Q: What does DFT (PBE) give for FeRbPBr (Cc, monoclinic) (uniaxial strain ∥ [001]: +3%) (remark: doubtful)?
A: The average DOS within approximately ±0.2 eV of the Fermi level is 0.711 states/eV per atom, the elastic strain energy is 5.357 meV/atom and the uniaxial stress σ (positive in tension) is 1.932 GPa.

Task: estimate the revPBE result for ordered Zr$_{0.25}$Ti$_{0.75}$N (Cmmm, orthorhombic).
Answer: average DOS within approximately ±0.2 eV of the Fermi level 0.423 states/eV per atom

Measurements on unstrained Sb2Se3 (Pnma) find a volume of 26.92 Å³/atom (diffraction).
Task: estimate the PBE+D3(BJ) result for Sb2Se3 (Pnma) (+0.75% uniaxial strain along [010]).
Answer: cell volume per atom 26 Å^3/atom

Task: estimate the TASK result for YSi$_2$NbO$_8$ (I$\bar{4}$m2, tetragonal) (remark: doubtful).
Answer: electron band mass 2.83 m_e

Q: What does HSE06@PBE give for Ga$_3$AlCdMgSe$_8$ (R3m, rhombohedral)?
A: The calculated VBM–CBM gap is 1.4 eV.

Task: estimate the GW (G0W0 from PBEsol) result for AlB$_2$N$_3$ (Imm2, orthorhombic) (+1.5% [010]/[001] shear strain).
Answer: calculated VBM–CBM gap 4.5 eV

Q: What does optB88-vdW give for Sr$_3$Ru$_2$S$_7$ (strontium ruthenium sulfide) (C2/m, monoclinic)?
A: The average DOS within approximately ±0.4 eV of the Fermi level is 0.517 states/eV per atom.

Q: What does rSCAN give for the Ag-In-Sn compound Ag$_6$InSn (P4/mmm, tetragonal)?
A: The calculated VBM–CBM gap is 0.0 eV.